First-principles data

1. calcite-type GaBO3, (0001)-plane biaxial strain: +3%: HSE06@PBE calculated smallest direct gap 5.380 eV
2. CrS2, nanosheet: PET-OMat-S (machine-learned potential) mean in-plane Young's modulus of the sheet 29.11 N/m
3. GdAlO3 in Pm-3m: DFT-PBE net moment 1.4 μB per atom
4. Ga4TeSeS2 in P3m1: HSE06@PBE calculated smallest direct gap 1.060 eV
5. GeSi7 in Pm, uniaxial strain ∥ [001]: +1.2%: B3PW91 calculated smallest direct gap 1.599 eV
6. BiTe in F-43m: PBE+D3 volume 46 Å³ per atom [experiment: BiTe (P-3m1): volume = 33.94 Å³/atom (diffraction)]
7. AgCuNiSn in F-43m: PET-OMat-S (machine-learned potential) energy of formation 0.1 eV per atom
8. MgPbSe2 in R-3m: DFT (LDA) (remark: without LO-TO splitting) top optical phonon 233 cm⁻¹
9. CdHgZn2Se4 in P3m1: DFT-PBEsol volume 25 Å³ per atom
10. WSTe in P3m1: PBE+rVV10L calculated band gap 0.0 eV
11. PtNiGe2 in Pmc21, -1% uniaxial strain along [001]: DFT-PBE lattice constant a 3.623 Å, lattice constant b 6.100 Å, lattice constant c 5.528 Å, density 10.85 g/cm³, mean distance to the nearest neighbour 2.423 Å, shortest distance from Pt to its first shell of neighbours 2.466 Å
12. SrSn3O4 in Cm: rev-vdW-DF2 mean distance from the Sr site to its 4 nearest neighbours 2.454 Å
13. TiNbAlC in P-6m2, +3% uniaxial strain along [0001], other dimensions held: PET-MAD-S 1.6 (machine-learned potential) (remark: without LO-TO splitting) top optical phonon 644 cm⁻¹
14. fluorite TiO2 in Fm-3m: PBE+D3(BJ) volume 9 Å³ per atom [experiment: TiO2 (P42/mnm): volume = 10.41 Å³/atom (diffraction)]
15. Ag5NCl2 in R-3m: DFT-PBEsol density 6.971 g/cm³, mean distance to the nearest neighbour 2.482 Å, lattice constant a 3.992 Å, lattice constant c 32.32 Å, mean distance from the Cl site to its 7 nearest neighbours 2.843 Å
16. MgZn2Te3 in P3m1: DFT-PBEsol energy of formation -0.5 eV per atom
17. Hf2Pd in I4/mmm, at the lattice parameters of Hf2Au: DFT-PBEsol density of states within about 0.2 eV of the Fermi level 0.770 states/eV per atom, mean Fermi velocity 3.859 10⁵ m/s, Drude plasma energy (mean over directions) 4.467 eV, Drude plasma energy (in the basal plane) 4.305 eV, Drude plasma energy (along c) 4.775 eV, resistivity times mean free path, ρλ (mean over directions) 11.97 10⁻¹⁶ Ω m²
18. Pr2O3 in P-3m1, uniaxial strain ∥ [0001]: -1%: SevenNet-0 (machine-learned potential) volume 16 Å³ per atom [experiment: unstrained Pr2O3 (P321): volume = 15.40 Å³/atom (diffraction)]
19. Y2InGaO6 in P-6m2, at the lattice parameters of Sc2InGaO6: DFT-PBEsol mean electron mass 0.41 electron masses
20. BaTbCr2O6 in P-1: PBE+U energy of formation -2.8 eV per atom
21. cubic BaZrO3 in Pm-3m: rigid-ion Morse (force field) lowest optical phonon at the zone centre (negative if imaginary) 134.6 cm⁻¹
22. InSb-I, (111) biaxial strain, ε_∥ = +2%, ε_⊥ = 0: PBE+D4 (remark: without LO-TO splitting) top optical phonon 169 cm⁻¹ [experiment: unstrained InSb (zinc blende, F-43m): highest zone-centre phonon = 180 cm⁻¹ (Raman spectroscopy)]
23. Sc5Al3N8 in R-3m, under 12 GPa pressure: r²SCAN+rVV10 mean electron mass 0.33 electron masses
24. Ba4Fe6WO16 in C2: PBE+U volume 20 Å³ per atom
25. ilmenite-type SnMnO3: revPBE largest spin moment on one atom 4.564 μB
26. ZrVW in Imma, -1.5% biaxial strain in the (001) plane, other dimensions held: DFT-PBE density of states within about 0.2 eV of the Fermi level 1.129 states/eV per atom, energy relative to the unstrained cell 10.47 meV/atom, mean in-plane stress, positive in tension -6.379 GPa
27. Cu4OS in P-43m: rSCAN calculated band gap 1.4 eV
28. CsKNiF6 in F-43m: SCAN volume 17 Å³ per atom
29. Fe3Co2Ni7 in Amm2, +2% uniaxial strain along [001], other dimensions held: MACE-MPA-0 (machine-learned potential) energy relative to the unstrained cell 4.538 meV/atom, uniaxial stress, positive in tension 6.299 GPa
30. GeScSbS4 in R3m: DFT (LDA) energy of formation -0.9 eV per atom
31. MoSn2 in P6222: DFT (LDA) energy of formation 0.1 eV per atom
32. cuprostibite (Cu2Sb), uniaxial strain ∥ [110]: -1.5%: DFT-r2SCAN volume 16 Å³ per atom [experiment: unstrained Cu2Sb (P4/nmm): volume = 16.28 Å³/atom (diffraction)]